{"compound": "BaTiS3", "space_group": "C2221", "method": "r²SCAN", "volume [Å³/atom]": 23.3, "observed": "BaTiS3 (P63/mmc): volume 22.92 Å³/atom (diffraction)"}
{"compound": "AuSrSb", "space_group": "P6₃/mmc, No. 194", "method": "HSE06", "volume [Å³/atom]": 28.3, "observed": "volume 27.40 Å³/atom (diffraction)"}
{"compound": "TaNBr₂", "space_group": "P2₁/m, No. 11", "method": "HSE06", "volume [Å³/atom]": 34.7}
{"compound": "Tl₂Pt₃Na₂", "space_group": "P6/mmm, No. 191", "method": "r²SCAN", "volume [Å³/atom]": 18.9}
{"compound": "TmRbO₂", "space_group": "R-3m, No. 166", "method": "r²SCAN", "volume [Å³/atom]": 16.4, "observed": "volume 16.57 Å³/atom (diffraction)"}
{"compound": "InLu₂C", "space_group": "P6₃/mmc, No. 194", "method": "r²SCAN", "volume [Å³/atom]": 20.9}
{"compound": "Tc₆Cs₄S₁₃", "space_group": "C2/c, No. 15", "method": "r2SCAN+rVV10", "volume [Å³/atom]": 24.8}
{"compound": "ScCaBC₂", "space_group": "I4mm, No. 107", "system": "no spin", "method": "r²SCAN", "volume [Å³/atom]": 13.6}
{"compound": "TiMnCsOF₅", "space_group": "Imma, No. 74", "method": "r2SCAN+U", "volume [Å³/atom]": 16.2}
{"compound": "Na2MgGe", "space_group": "P63/mmc", "method": "PBE", "volume [Å³/atom]": 24.6}
{"compound": "ullmannite-type IrSbS", "method": "vdW-DF3-opt2", "volume [Å³/atom]": 18.7, "observed": "IrSbS (Pca21): volume 18.23 Å³/atom (diffraction)"}
{"compound": "GdO(OH) (gadolinium oxyhydroxide)", "space_group": "Pca2₁, No. 29", "method": "r2SCAN+rVV10", "volume [Å³/atom]": 11.1}